Crystal & Space group & Case & Theory & Remark & Result & measured \\
\hline
lithium hexafluoroniobate & R-3 & - & DFT-PBEsol & - & lattice parameter c 13.56 angstrom & a = 5.318, c = 13.586 Å (299 K, synchrotron powder XRD) \\
(10-10)-oriented wurtzite zinc oxide surface & - & 11.2 Å film & DFT-PBEsol & - & VBM depth below vacuum 5.85 eV & ionisation energy 7.82 eV ((10-10) face) \\
Ge3 Ni1 Pd1 Pt4 & Pm & - & DFT-PBE & - & enthalpy of formation -0.37 eV atom⁻¹ & - \\
titanium dioxide(B) & - & (100) surface, 17.3 Å film & DFT (LDA) & - & E_vac − E_CBM 5.00 eV & TiO2 (phase not stated): electron affinity 4.2 eV (approximate, solar cell photoanode) \\
hcp Pt & P63/mmc & Pd substituting for Pt, 1 in 36 & DFT-r2SCAN & - & cell parameter a 2.738 angstrom; lattice parameter c 4.757 angstrom; average distance from the dopant site to its 12 nearest neighbors 2.793 angstrom; relative change in volume per atom -0.130 % & - \\
(100)-oriented CaBe2Ge2-type LaNi2As2 surface & - & 4.2 Å film & DFT-PBE & doubtful: it includes the strain energy of another functional's geometry & surface formation energy 0.84 J/m² & - \\
Hf1 Pt3 Se4 Te4 & P3 & - & r²SCAN+D3(BJ) & - & cell parameter a 7.687 angstrom & - \\
(11-20)-oriented Mg1 O2 Zn1 surface & P3m1 & 8.2 Å film & HSE06@PBE & - & calculated lowest direct band-gap energy E_dir 3.906 eV & Mg1 O2 Zn1 (alloy, P63mc): band gap 4.5 eV (film) \\
(111)-oriented CaF2-type cobalt disilicide surface & - & 15.5 Å film & optB86b-vdW & - & E_vac − EF 5.24 eV & CoSi2 (Fm-3m): work function 4.4 eV \\
Hf1 S1 Se5 Sn2 & Cm & - & PBE+D3(BJ) & - & volume per atom 25.0 Å^3/atom & - \\
Al6 As2 P1 Sb3 & P31m & - & DFT-r2SCAN & - & enthalpy of formation -0.40 eV atom⁻¹ & - \\
(110)-oriented chalcopyrite cadmium germanium arsenide surface & I-42d & 4.3 Å film & DFT-r2SCAN & - & average nearest-neighbor distance ⟨dNN⟩ 2.414 angstrom; film thickness measured between the outermost atomic centers 3.244 angstrom; shortest interatomic distance 2.345 angstrom & - \\
cotunnite (PbCl2) & Pnma & (010) surface, 4.5 Å film & DFT-PBEsol & - & calculated lowest direct band-gap energy E_dir 3.157 eV & bulk PbCl2 (orthorhombic, Pnma): band gap 4.88 eV (298 K) \\
2H-TaS2 & P63/mmc & sheet, 3 layers & PBE+D3(BJ) & - & average nearest-neighbor distance ⟨dNN⟩ 2.468 angstrom; geometric thickness (center to center of the outermost atoms) 15.20 angstrom; mean interlayer distance 6.028 angstrom & - \\
B4 Th1 Ti1 & Cmmm & neutral V_{Ti} defect, 24-atom cell, from the pure elements & r²SCAN+SOC & doubtful: it includes the strain energy of another functional's geometry & E_form 4.02 eV & - \\
defect chalcopyrite zinc gallium telluride & - & Pb_{Ga} defect (site 1 of 2), 1 in 10 & DFT-PBE & - & calculated largest eigenvalue gap in the neighborhood of the Fermi level 0.706 eV; calculated energy gap between occupied and unoccupied states 0.000 eV & undoped ZnGa2Te4 (defect chalcopyrite, I-4): band gap 1.35 eV (298 K, structure assignment uncertain) \\
(110)-oriented Hf1 Pt1 Si1 surface & Pnma & 5.0 Å film & DFT-PBEsol & - & surface formation energy 2.24 J/m² & - \\
L10 IrV & - & - & vdW-DF-cx & - & electronic density of states near the Fermi level (within about 0.2 eV) 1.057 states/eV per atom; Fermi velocity averaged over the Fermi surface 4.577 10⁵ m/s & - \\
(001)-oriented Ge1 Si3 surface & P2/m & 20.1 Å film, hydrogen-capped & revPBE & - & E_vac − E_CBM 3.70 eV & - \\
Nb1 O5 V1 & Pnma & Mo_{V} defect, 1 in 4 & DFT-PBEsol & doubtful & substitution energy 1.57 eV & - \\
(100)-oriented B2 Fe1 Ti1 surface & Pmn21 & 4.5 Å film & DFT-PBE & not the ground state & calculated bandgap 0.00 eV & - \\
C2 Si1 W1 & R3m & - & PET-OMat-S (machine-learned potential) & - & volume per atom 11.7 Å^3/atom & - \\
Hf3 P2 & Pnma & W_{Hf} defect (site 1 of 3), 1 in 24 & DFT-PBEsol & - & substitution energy 1.99 eV & - \\
RuNiAl3 & I4mm & (100) surface, 7.6 Å film & DFT-r2SCAN & - & electronic density of states near the Fermi level (within about 0.2 eV) 0.438 states/eV per atom & - \\
(001)-oriented Al2 Zn1 surface & Immm & 8.5 Å film & DFT (LDA) & - & electronic density of states near the Fermi level (within about 0.2 eV) 0.358 states/eV per atom & - \\
Cd4 Mn1 S5 & Cm & neutral V_{S} defect (site 1 of 5), 30-atom cell, from the pure elements & DFT-PBEsol & - & E_form 2.69 eV & - \\
(001)-oriented Cr2 Si6 Ti1 surface & C222 & 19.0 Å film & DFT (LDA) & doubtful & electronic density of states near the Fermi level (within about 0.2 eV) 0.593 states/eV per atom & - \\
(001)-oriented rock-salt niobium carbide surface & - & 17.7 Å film & DFT (LDA) & - & E_vac − EF 3.99 eV & NbC (Fm-3m): work function 3.8 eV \\
Ge1 Se6 Sn2 & C2/m & sheet, 2 layers & PBE+D3(BJ) & doubtful: the gap is so narrow that the bands may be inverted & direction-averaged hole mass mh (harmonic mean) 0.326 mₑ & - \\
(110)-oriented half-Heusler NiMnSb surface & - & 4.2 Å film & DFT-PBE & - & electronic density of states near the Fermi level (within about 0.2 eV) 0.663 states/eV per atom; near-EF spin polarization 63.76 %; highest spin magnetic moment among all atomic sites 3.799 μB & - \\
Al5 Zn3 & P2/m & Mg_{Zn} defect (next to 9 Al and 3 Zn), 16.7% Mg & AM05 & - & electronic density of states near the Fermi level (within about 0.4 eV) 0.344 states/eV per atom & - \\
As1 Au1 Bi1 Cl1 & R3m & sheet, 4 layers & PBE+D3(BJ) & - & electronic density of states near the Fermi level (within about 0.2 eV) 0.632 states/eV per atom & - \\